Calculated properties

With vdW-DF-C09, we obtain for SnMoO5 (space group P21/m) a volume of 12.3 Å³/atom.
With LAK, we obtain for HfTiZr2O8 (space group P-1, no. 2) a volume of 12.4 Å³/atom.
Calculations on ZnAl2O4 spinel (space group Fd-3m, no. 227) with LDA yield a volume of 9.2 Å³/atom. In experiments on it, the volume is 9.44 Å³/atom (diffraction).
With GFN1-xTB (tight binding), we obtain for TiN (space group I4/mmm, no. 139) a volume of 9.2 Å³/atom. Measurements on TiN (Fm-3m) find a volume of 9.49 Å³/atom (diffraction).
Calculations on CSi2 (space group Fddd, no. 70) with PET-OMat-S (machine-learned potential) yield a volume of 13.2 Å³/atom.
With r2SCAN, we obtain for PdSn4 (space group Ccce) a volume of 24.2 Å³/atom. Experiment gives it a volume of 23.55 Å³/atom (diffraction).
Calculations on InGa3SeS3 (space group P3m1) with PBE+D3(BJ) yield a volume of 23.6 Å³/atom.
With PBE, we obtain for YScTaNbO8 (space group C2, no. 5) a volume of 11.9 Å³/atom.
Calculations on SeS3 (space group P3121, no. 152) with PET-MAD-S 1.6+D3(BJ) (machine-learned potential) yield a volume of 26.2 Å³/atom.
With PBE, we obtain for ordered InSb0.75As0.25 (space group P-43m, no. 215) a volume of 35.1 Å³/atom.
With PBE, we obtain for B2 TiZn (space group Pm-3m) a volume of 15.6 Å³/atom.
Calculations on FePdSn3Pb (space group C2) with SevenNet-0 (machine-learned potential) yield a volume of 21.5 Å³/atom.